DFT results

When NaGaSiO4 (space group P63) is calculated with DFT-HSE06, the calculated electronic band gap is 5.86 eV.
When monoclinic MgKTeCl (space group P21/c) is calculated with r2SCAN+rVV10, the hole self-trapping energy is 0.50 eV and the energy of the self-trapped hole level above the valence band maximum is 1.33 eV.
We ran r2SCAN+rVV10 on monoclinic OsIrSbTeSeS (space group P21) and found that its mass per unit volume is 10.72 g/cc, its energy relative to competing phases is 91 meV/atom and its atomisation energy per atom is 4.90 eV per atom.
We ran DFT-r2SCAN on a neutral missing oxygen atom in rhombohedral Ir12Ba7CsO38 (space group R3) and found that its vacancy-induced Δμ_tot is 1.95 μB.
When a tetragonal Ni2SmSi2(103) slab (space group I4/mmm) is calculated with RPBE, the RPBE ΔE_ads(*H) is -0.31 eV, the RPBE ΔE_ads(*N) is -0.63 eV and the RPBE adsorption energy of H relative to that of N is 0.32 eV.
We ran DFT-r2SCAN on monoclinic Au2GeP3 (space group P2/c) and found that its compression modulus is 89 GPa.
We ran DFT-HSE06 on rhombohedral BN (boron nitride) (space group R3m) and found that its calculated electronic band gap is 6.95 eV. Experimentally, BN (hexagonal, P63/mmc) has a band gap of 5.9 eV.
We ran the study of adsorption in HSE06+D4 (starting from r2SCAN's structures) on an orthorhombic ReW3Si8(021) slab (space group Cmmm) and found that its hydrogen adsorption energy E_ads at the HSE06-D4 level is -0.74 eV, its chlorine adsorption energy E_ads at the HSE06-D4 level is -1.20 eV and its difference in adsorption energies ΔE_ads(H) − ΔE_ads(Cl) from D4-corrected HSE06 is 0.46 eV.
When SnWO4 (space group Pnma) is calculated with DFT-HSE06, the calculated minimum direct band gap is 4.00 eV and the calculated band gap with SOC is 3.92 eV. As measured, SnWO4 (β, P213) has a band gap of 2.7 eV (approximate). As measured, SnWO4 (β, cubic, P213) has a band gap of 2.6 eV.
When rhombohedral Ga2S3 (gallium(III) sulfide) (space group R-3m) is calculated with DFT-HSE06, the calculated electronic band gap is 0.87 eV. Measurements on Ga2S3 (α) find a band gap of 3.42 eV (77 K, transmission and reflectivity).
We ran DFT-HSE06 on monoclinic Ga2Te3 (gallium(III) telluride) (space group Cc) and found that its net magnetization is 0.00 Bohr magnetons per atom.
We ran DFT-r2SCAN on the (310) surface of MgCd4O5 (space group I4/m) and found that its surface energy σ is 0.79 J/m².
When a monoclinic Nb6O(110) slab (space group C2/m) is calculated with DFT-PBEsol, the surface energy σ is 2.51 J/m².
We ran r2SCAN+U on triclinic Nb2Cu3O8 (space group P-1) and found that its calculated minimum direct band gap is 1.91 eV. Experimentally, Nb2Cu3O8 (P-1) has a band gap of 2.5 eV (film, 145 nm, 295 K, UV-vis absorption edge).
When Bi2Te3 (space group P-3m1) is calculated with r2SCAN+D4, the compression modulus is 26 GPa. In the lab, Bi2Te3 (R-3m) shows a bulk modulus of 28.1 GPa (powder, equation-of-state fit below 3.2 GPa).
We ran DFT-r2SCAN on tetragonal Ga4Fe (space group P4/mmm) and found that its mass per unit volume is 6.37 g/cc, its energy relative to competing phases is 124 meV/atom, its atomisation energy per atom is 3.16 eV per atom and its electronic DOS g(EF) is 0.34 per eV per atom.